ThPd3Au4 (P4mm) was studied in r2SCAN meta-GGA, where its shear modulus equals 25 GPa and its Young's modulus equals 70 GPa.
Ba8Hf6O19 (P4/mmm) was studied in r2SCAN meta-GGA, where its shear modulus equals 77 GPa and its Young's modulus equals 193 GPa.
triclinic HgSn₁₃Se₂₆ (P1̄) was studied in r2SCAN+rVV10, where its shear modulus equals 19 GPa and its Young's modulus equals 47 GPa.
Within r2SCAN+U, monoclinic Li₅Mn₁₁O₂₄ (C2/m) is found to have a shear modulus of 52 GPa and a Young's modulus of 130 GPa.
hexagonal MnAuS₂ (P6̄m2) was studied in r2SCAN meta-GGA, where its shear modulus equals 28 GPa and its Young's modulus equals 73 GPa.
Within r2SCAN+rVV10, trigonal Bi₂MgO₆ (P3̄1m) is found to have a shear modulus of 54 GPa and a Young's modulus of 139 GPa.
MgZn2Cl6 (Pmmn) was studied in r2SCAN+rVV10, where its shear modulus equals 9 GPa and its Young's modulus equals 24 GPa.
Within r2SCAN meta-GGA, orthorhombic PbHfO₄ (P2₁2₁2) is found to have a shear modulus of 56 GPa and a Young's modulus of 147 GPa.
Nd4TeSe5 (I-4) was studied in r2SCAN meta-GGA, where its shear modulus equals 31 GPa and its Young's modulus equals 80 GPa.
In experiments on GaN (P63mc), the shear modulus is 123 GPa (isotropic average of measured elastic constants). In experiments on GaN (wurtzite, P63mc), the Young's modulus is 287 GPa. NaCl-type GaN was studied in r2SCAN meta-GGA, where its shear modulus equals 163 GPa and its Young's modulus equals 400 GPa.
orthorhombic La₃InO₆ (Cmc2₁) was studied in r2SCAN+rVV10, where its shear modulus equals 46 GPa and its Young's modulus equals 122 GPa.
Within r2SCAN meta-GGA, tetragonal LiCuZnGeS₄ (I4̄) is found to have a shear modulus of 29 GPa and a Young's modulus of 76 GPa.